Ti<sub>3</sub>Co<sub>2</sub>Ag (P4/mmm, #123) by DFT (PBEsol) -> calculated bandgap 0.00 eV
Ba<sub>2</sub>NiAgN (P4/mmm, #123) by DFT (PBEsol) -> min. optical phonon freq. at Γ (imag. as negative) 40.68 cm-1
MgHf<sub>2</sub>Au<sub>3</sub> (P4/mmm, #123) by r2SCAN meta-GGA -> lattice parameter along the a axis 3.174 Å, lattice constant c 11.12 Å, ρ 14.41 g/cm^3, mean nearest-neighbour distance 2.895 Å, min. Au–1NN distance 2.863 Å, longest Au–X distance (X = first-shell neighbor) 3.174 Å
Lu<sub>2</sub>In<sub>3</sub>Ga<sub>3</sub>N<sub>8</sub> (P3m1, #156) by Hartree-Fock (remark: without LO-TO splitting) -> ω<sub>max</sub>(Γ) 783 cm-1
orthorhombic RuB<sub>2</sub> by optB86b-vdW -> mean density of states in a window of roughly ±0.2 eV centred on E<sub>F</sub> 0.219 states/eV per atom
Lu<sub>2</sub>Se<sub>3</sub> (C2/m, #12) by ωB97X -> calculated minimum direct band gap 7.066 eV
BiInSe<sub>3</sub> (R3m, #160) by r2SCAN+D3(BJ) (remark: without LO-TO splitting) -> ω<sub>max</sub>(Γ) 195 cm-1
SnCl<sub>2</sub> (C2/m, #12), biaxially strained by -1.2% in the (100) plane by HSE06 hybrid DFT -> calculated minimum direct band gap 3.179 eV [observed: unstrained SnCl2 (Pnma): band gap 3.9 eV]
YPd<sub>5</sub>Sb (P4/mmm, #123) by SevenNet-0 (machine-learned potential) -> single-crystal elastic constant C44 35.12 GPa, Poisson's ratio ν<sub>H</sub> in the Hill approximation 0.404, longitudinal sound velocity v<sub>l</sub> (polycrystalline) 4.213 km s⁻¹, shear sound speed (polycrystalline) 1.690 km s⁻¹, Debye temperature from elastic wave velocities 214.3 K
Cd<sub>3</sub>S<sub>2</sub>Se (Immm, #71), at p = 1.5 GPa by DFT-LDA -> mean density of states in a window of roughly ±0.2 eV centred on E<sub>F</sub> 0.197 states/eV per atom
SrMn2Sb2 (P-3m1), +2% biaxial strain in the (0001) plane by AM05 (remark: not the ground state) -> magnetic moment per atom 1.47 μ_B/atom
Ta<sub>5</sub>W (P-3m1, #164) by MS-PBEl -> mean density of states in a window of roughly ±0.2 eV centred on E<sub>F</sub> 1.108 states/eV per atom
In<sub>2</sub>SeS (P2/m, #10) by revTPSS -> electron effective mass 0.35 m0
Cd5SSeTe3 (R3m), +1.6% uniaxial strain along [0001], other dimensions held by HSE06 hybrid DFT -> min. optical phonon freq. at Γ (imag. as negative) 23.11 cm-1
ZrNbN2 (P4/mmm), +3.38% shear strain between [110] and [001] by revTPSS -> mean density of states in a window of roughly ±0.2 eV centred on E<sub>F</sub> 0.448 states/eV per atom, average electron speed at the Fermi level 8.257 10⁵ m/s, strain energy 4.006 meV/atom, shear component of the stress tensor 3.474 GPa
Cd<sub>2</sub>HgZnSe<sub>4</sub> (P3m1, #156) by Stillinger-Weber (force field) -> min. optical phonon freq. at Γ (imag. as negative) 39.93 cm-1
CaNiZnSi<sub>2</sub> (I-4m2, #119) by DFT-LDA -> mean density of states in a window of roughly ±0.2 eV centred on E<sub>F</sub> 0.369 states/eV per atom
pyrite-type SnO2 (Pa-3) by MACE-MPA-0 (machine-learned potential) -> cell volume per atom 11.4 Å³/atom [observed: SnO2 (P42/mnm): volume 11.91 Å³/atom (diffraction)]
rock salt CdS (Fm-3m, #225), -0.5% uniaxial strain parallel to [110] by PET-MAD-S 1.6+D3(BJ) (machine-learned potential) -> strain energy 0.169 meV/atom, tension-positive uniaxial stress -0.530 GPa
ZrTi<sub>2</sub>Ru<sub>3</sub> (P4/mmm, #123) by PET-MAD-S 1.6 (machine-learned potential) -> min. optical phonon freq. at Γ (imag. as negative) 84.60 cm-1
ZrRu<sub>2</sub>Sb (P4/mmm, #123) by r2SCAN meta-GGA -> cell volume per atom 16.8 Å³/atom
Ru<sub>3</sub>ZnSi<sub>2</sub> (P4/mmm, #123) by DFT-LDA -> mean density of states in a window of roughly ±0.2 eV centred on E<sub>F</sub> 0.633 states/eV per atom
MoSiGe (P3<sub>2</sub>12, #153) by HSE06 hybrid DFT -> calculated bandgap 0.49 eV
CuAlTe2 (Pm), at 1.5 GPa by HSE06+D3 (remark: doubtful) -> min. optical phonon freq. at Γ (imag. as negative) 35.68 cm-1
Mg<sub>3</sub>Zn<sub>3</sub>Te<sub>5</sub>Se (Cm, #8) by SCAN0 -> calculated minimum direct band gap 2.872 eV
TiZn (P4/mmm, #123) by HSE06 hybrid DFT -> mean density of states in a window of roughly ±0.4 eV centred on E<sub>F</sub> 0.407 states/eV per atom, spin polarisation in the vicinity of the Fermi level 9.95 %, largest local magnetic moment (spin contribution) 0.873 Bohr magnetons
TiIrCoGe (I-4m2, #119), +2% uniaxial strain parallel to [001] by r2SCAN+rVV10 -> strain energy 4.194 meV/atom, tension-positive uniaxial stress 5.145 GPa
TiRhCu<sub>2</sub> (I4/mmm, #139) by HSE06 hybrid DFT -> calculated bandgap 0.00 eV
V<sub>3</sub>PtN (Pm-3m, #221) by RPA@r2SCAN -> formation enthalpy -0.84 eV atom⁻¹
WRh (Pmma, #51), biaxially strained by -1.2% in the (010) plane by r2SCAN meta-GGA -> lattice parameter along the a axis 4.372 Å, b-axis lattice constant 2.762 Å, lattice constant c 4.763 Å, ρ 16.56 g/cm^3, mean nearest-neighbour distance 2.685 Å, min. Rh–1NN distance 2.685 Å
PdAgZn (I4mm, #107) by DFT (PBEsol) (remark: without LO-TO splitting) -> ω<sub>max</sub>(Γ) 201 cm-1
SiGe<sub>3</sub>N<sub>4</sub>O<sub>2</sub> (P1, #1) by r2SCAN+D3(BJ)-ATM -> low-frequency dielectric constant 7.3